Calculated properties

Calculations on MgCdTe$_2$ [R3m, No. 160] with r2SCAN+rVV10 yield a V/N of 34.0 Å^3/atom.
Calculations on VMo$_2$IrO$_8$ [Imm2, No. 44] (at 10 GPa) with DFT-r2SCAN yield a V/N of 10.2 Å^3/atom.
With DFT-PBEsol, we obtain for Cd$_3$SeTe$_2$ [P$\bar{3}$m1, No. 164] (at 4.5 GPa) a V/N of 23.9 Å^3/atom.
Calculations on Mn$_2$NiCuSb$_2$ [R3m, No. 160] with DFT-PBEsol yield a V/N of 17.2 Å^3/atom.
Calculations on PtAg3 [P2/m] with EAM (force field) yield a V/N of 16.4 Å^3/atom.
Calculations on GeSi5C6 [P31m] with PBE+D3(BJ) yield a V/N of 10.5 Å^3/atom.
Calculations on AsGa$_2$AlP$_4$ [P$\bar{4}$m2, No. 115] with DFT (LDA) yield a V/N of 20.8 Å^3/atom.
With WC, we obtain for MgSnO$_2$ [R$\bar{3}$m, No. 166] a V/N of 12.8 Å^3/atom.
With PW91, we obtain for PbZrO$_3$ [P4mm, No. 99] a V/N of 14.9 Å^3/atom. Experiment gives PbZrO3 (Pbam) a volume of 14.27 Å³/atom (100 K, diffraction).
With DFT-PBE, we obtain for Mn4CoPtNi2 [P4mm] a V/N of 13.0 Å^3/atom.
Calculations on Rb2TeCl3I3 [R3m] with SevenNet-0 (machine-learned potential) yield a V/N of 41.6 Å^3/atom.
Calculations on In$_2$B$_2$N$_3$As [Pmm2, No. 25] with DFT-PBE yield a V/N of 14.0 Å^3/atom.
Calculations on Mo5Ag2 [Fmmm] (-1.5% biaxial strain in the (001) plane) with EAM (force field) yield a V/N of 16.0 Å^3/atom.
Calculations on TiSi$_2$O$_6$ [C2, No. 5] (-1.2% uniaxial strain along [010]) with DFT-PBEsol yield a V/N of 13.4 Å^3/atom.
With DFT-PBE, we obtain for W$_3$Pt [Pm$\bar{3}$m, No. 221] a V/N of 15.9 Å^3/atom.
Calculations on cubic VN with DFT-r2SCAN yield a V/N of 8.7 Å^3/atom. In experiments on it, the volume is 8.82 Å³/atom (293 K, diffraction).